Computed values

Crystal  Space group  Theory  Remark  Result  experimental value
monoclinic ordered Ga₀.₂₅Al₀.₇₅N  Pm  HSE06  -  calculated electronic band gap 5.0 eV  Ga0.25Al0.75N (alloy, wurtzite, P63mc): band gap 5.25 eV (film, 300 K, deep-UV photoluminescence)
beta-cristobalite SiO2  I-42d  r2SCAN  without LO-TO splitting  maximum zone-center phonon frequency (no LO-TO splitting) 1155 cm-1  SiO2 (P42/mnm): highest zone-centre phonon 966.2 cm⁻¹ (Raman)